{"compound": "Ba₃GeO", "space_group": "Pm3̄m", "method": "DFT-HSE06", "computed band gap [eV]": 0.00, "lab value": "Ba3GeO (Pnma): optical gap = 0.58 eV (at an unstated temperature, by diffuse reflectance, on a polycrystal)"}